Computed values

When WMoO6 [P4/n] is calculated with revPBE (remark: doubtful: it includes the strain energy of another functional's geometry), the energy of formation is -1.91 eV/atom.
We ran HSE06@PBE on K4PbO4 [P-1] (at 1 GPa) and found that its calculated band gap is 3.31 eV.
We ran DFT-PBEsol on Cd4HgSe2Te3 [Imm2] and found that its longest distance from Hg to its first shell of neighbours is 2.806 Å.
When Pt2CoNi [P2/m] is calculated with DFT-PBE, the density of states within about 0.2 eV of the Fermi level is 1.213 states/eV per atom, the mean Fermi velocity is 3.031 10⁵ m/s, the spin polarisation near the Fermi level is -67.44 % and the largest spin moment on one atom is 1.899 μB.
When ScN [P63mc] (with the lattice vectors of InN) is calculated with DFT-PBEsol, the lowest optical phonon at the zone centre (negative if imaginary) is 170.2 cm⁻¹, the mean electronic relative permittivity is 6.556, the long-wavelength refractive index (mean over directions) is 2.561 and the birefringence (extraordinary less ordinary index) is 0.068. Measurements on ScN (Fm-3m) find an electronic permittivity of 8.3 (film, spectroscopic ellipsometry). Measurements on unstrained ScN (Fm-3m) find a refractive index of 2.46.
When MnCo2Ni [Pmma] is calculated with PET-OMat-S (machine-learned potential), the lowest optical phonon at the zone centre (negative if imaginary) is 140.4 cm⁻¹.
When PtCoCuAl [Pmmm] (at 9 GPa) is calculated with DFT-PBEsol, the volume is 12.0 Å³/atom.
When W2S3Te [Pmc21] (-3.6% axial strain in the [100] direction) is calculated with PBE+D3(BJ), the longest distance from S to its first shell of neighbours is 2.426 Å and the mean transverse strain is 0.562 %.
We ran DFT-PBE on WSeO6 [P4mm] and found that its calculated band gap is 0.26 eV.
When fluorite TiO2 [Fm-3m] (at 6 GPa) is calculated with PET-OMat-S (machine-learned potential), the volume is 9.2 Å³/atom. In experiments on TiO2 (P42/mnm) at ambient pressure, the volume is 10.39 Å³/atom (300 K, diffraction).
We ran DFT (LDA) on MnCdTe2 [R3m] (remark: not the ground state) and found that its calculated band gap is 0.19 eV. Experimentally, MnCdTe2 (alloy, F-43m) has a band gap of 2.2 eV (293 K, optical absorption edge).
We ran DFT-PBEsol on W2MoSi6 [C222] (-1.2% biaxial strain in the (100) plane) and found that its energy relative to the unstrained cell is 6.703 meV/atom and its mean in-plane stress, positive in tension is -6.781 GPa.
When La2NP [R-3m] ((0001) plane strained biaxially by -1.5%) is calculated with DFT-PBEsol, the calculated band gap is 0.00 eV.
When a nanosheet of In2SeS (uniaxially strained in-plane by +4%, normal to a shortest lattice vector) is calculated with MACE-MPA-0 (machine-learned potential), the energy relative to the unstrained cell is 8.811 meV/atom and the uniaxial stress, positive in tension is 1.993 N/m.
We ran MACE-MPA-0+D3(BJ) (machine-learned potential) on Ga4Al2P3Sb3 [Pmm2] and found that its transverse speed of sound in a polycrystal is 2.731 km/s and its elastic Debye temperature is 314.5 K.
We ran PET-OMat-S (machine-learned potential) on monoclinic Nb6C5 (-1.2% axial strain in the [100] direction) and found that its volume is 12.4 Å³/atom. In experiments on unstrained Nb6C5 (C2/m), the volume is 12.00 Å³/atom (diffraction).